Calculated properties

We ran PBEsol on HfCo6Ge6 [P6/mmm] and found that its cell volume per atom is 13 Å^3/atom. We ran LDA on α-Ga2O3 (uniaxial [0001] strain of -1%) and found that its cell volume per atom is 10 Å^3/atom. Experiment gives unstrained Ga2O3 (C2/m) a volume of 10.44 Å³/atom (273 K, diffraction). When Cr2AlB2 [#65] (under biaxial strain of -1% in the (100) plane) is calculated with PBEsol, the cell volume per atom is 9 Å^3/atom. We ran Tersoff (force field) on SiGe [#6] (uniaxial [001] strain of -1%) and found that its cell volume per atom is 21 Å^3/atom. We ran PET-OMAD-S (machine-learned potential) on Ti4MoAl3 [Cm] (-1% biaxial strain in the (100) plane) and found that its cell volume per atom is 16 Å^3/atom. When LaB2 [#139] is calculated with PET-OMat-S (machine-learned potential), the cell volume per atom is 19 Å^3/atom. We ran PET-OMat-S (machine-learned potential) on PbAs2Sb2O9 [#139] (pressure: 2.5 GPa) and found that its cell volume per atom is 15 Å^3/atom. We ran PBE on Pb2MgMoO6 [Fm-3m] and found that its cell volume per atom is 13 Å^3/atom. When Sr11Eu3Sn3P12 [#146] is calculated with PBE+U, the cell volume per atom is 28 Å^3/atom. When Hf2ZrO6 [#71] is calculated with PBE, the cell volume per atom is 11 Å^3/atom. When Ca2In2O5 [Ima2] is calculated with MACE-MPA-0 (machine-learned potential), the cell volume per atom is 15 Å^3/atom. We ran vdW-DF on Co3TlN [#221] (ferromagnetic (111) sheets with alternating magnetization) and found that its cell volume per atom is 12 Å^3/atom.